DFT results

MACE-MPA-0 (machine-learned potential) predicts that ZnSnCl6 (space group R-3) (remark: without LO-TO splitting) has an ω_max(Γ) of 307 cm^-1.
GGA-PBEsol gives GaSb (space group R-3m) (remark: doubtful) a DOS near EF (about ±0.2 eV) of 0.041 states/eV per atom.
HSE06@PBE gives ordered Hf0.5Zr0.5S1.5Se0.5 (space group P3m1, #156) (+2% uniaxial deformation along [0001]) a calculated lowest direct band-gap energy E_dir of 2.280 eV.
GGA-PBE gives HfVMoSi6 (space group P2, #3) a DOS near EF (about ±0.2 eV) of 0.352 states/eV per atom.
GGA-PBE gives cubic strontium fluoride a cell volume per atom of 16.8 A^3/atom. When SrF2 (Fm-3m) is measured, the volume is 16.26 Å³/atom (diffraction).
RPBE predicts that ordered W0.5Mo0.5S3 (space group Amm2, #38) (remark: doubtful: it includes the strain energy of another functional's geometry) has a formation enthalpy of -0.12 eV per atom.
GGA-PBE gives YGa5N6 (space group Cm, #8) (remark: doubtful: it includes the strain energy of another functional's geometry) a formation enthalpy of -0.53 eV per atom.
GGA-PBE predicts that DyFe6Al6 (space group Immm, #71) has a cell volume per atom of 14.1 A^3/atom.
r²SCAN gives Mn2TiO5 (space group Cmcm, #63) a largest single-site spin moment (m_max) of 3.780 Bohr magnetons.
GGA-PBEsol gives BiIn3O6 (space group R3, #146) a mh* (harmonic average over directions) of 2.315 m_e.
GGA-PBE predicts that In2GaN2As (space group Imm2, #44) (remark: doubtful: it includes the strain energy of another functional's geometry) has a formation enthalpy of -0.01 eV per atom.
r2SCAN+rVV10 gives CrBr3 (space group R-3) (-1.5% biaxial strain in the (0001) plane) an effective mass of electrons of 1.77 m_e.